DFT results

MgZn3Te4 in P3m1 / revM11 / calculated band gap E$_g$ 6.48 eV [experimental value: MgZn3Te4 (alloy, F-43m): band gap 2.4 eV (UV-vis-NIR transmittance)]
wurtzite BeSe in P63mc, +3% biaxial strain in the (11-20) plane / mBEEF / E$_{strained}$ − E$_{unstrained}$ 17.07 meV/atom / mean in-plane normal stress in the tension-positive convention 5.196 GPa
monoclinic HgZn$_3$S$_2$Se$_2$ in Pm, No. 6, +3% [100] uniaxial strain / DD-PBE0+SOC / calculated band gap E$_g$ 1.59 eV
LiGaS2 in I-42d, on the lattice of LiInS2 / G0W0+BSE / RI at 589 nm (incl. excitons) 2.282
monoclinic InAu$_2$Sb in Pm, No. 6 / MACE-MPA-0 (machine-learned potential) / cell volume per atom 22.7 Å³/atom
BaAg2SnS4 in I222, -3.6% uniaxial strain along [010], other dimensions held / DFT-HSE06 (remark: without LO-TO splitting) / highest-frequency Γ mode without LO–TO splitting 365 1/cm
Fe3Ni3Sb2As in P-6 / r2SCAN+rVV10 (remark: not the ground state; doubtful: it includes the strain energy of another functional's geometry) / mixing enthalpy with respect to P-62m FeNiAs and P-62m FeNiSb -31.61 meV/atom
tetragonal RbAg$_2$CuS$_2$ in I4/mmm, No. 139 / v2-sregTM / electron effective mass 0.23 m_e
monoclinic CaTlInBrCl$_3$ in Cm, No. 8 / DFT-HSE06 (remark: doubtful: it includes the strain energy of another functional's geometry) / mixing enthalpy with respect to Cm CaTlInBr$_4$ and Cm CaTlInCl$_4$ 4.124 meV/atom
rhombohedral TiVC$_2$ in R3m, No. 160 / DFT-PBEsol / density of states within about 0.2 eV of the Fermi energy 0.576 states/eV per atom / average v$_F$ 2.501 10⁵ m/s / G$_{VRH}$ 159.3 GPa / Young's modulus E in the Hill approximation 402.5 GPa / elastic stiffness coefficient c$_{11}$ 496.7 GPa / elastic stiffness coefficient c$_{12}$ 148.2 GPa
tetragonal HfTi$_3$Zn$_4$ in I4/mmm, No. 139 / DFT-r2SCAN / cell volume per atom 15.9 Å³/atom
orthorhombic SrCu$_2$O$_3$ in Cmmm, No. 65 / SevenNet-l3i5 (machine-learned potential) / cell volume per atom 13.6 Å³/atom